Simulation summary

Crystal  Space group  System  Theory  Volume [Å³/atom]  experiment
Ge2SeTe  Cm  +1.5% uniaxial strain along [010]  GGA-PBEsol  24.1  -
HfCo4Al8  I4/mmm  -  MACE-MPA-0 (machine-learned potential)  13.8  -
C5GeSi4  #160  at 6 GPa  rev-vdW-DF2  10.4  -
HfNbO4  #115  -  MACE-MPA-0 (machine-learned potential)  11.1  -
AsAuCl6Cs2  #225  -  PET-MAD-S 1.6 (machine-learned potential)  28.3  -
NiPdSi  #194  -  PET-OMat-S (machine-learned potential)  12.7  -
Al2PSb  #160  -  GGA-PBEsol  24.6  -
GeTe (germanium monotelluride)  #216  -  DFT-LDA  35.7  GeTe (Fm-3m): volume 27.16 Å³/atom (diffraction)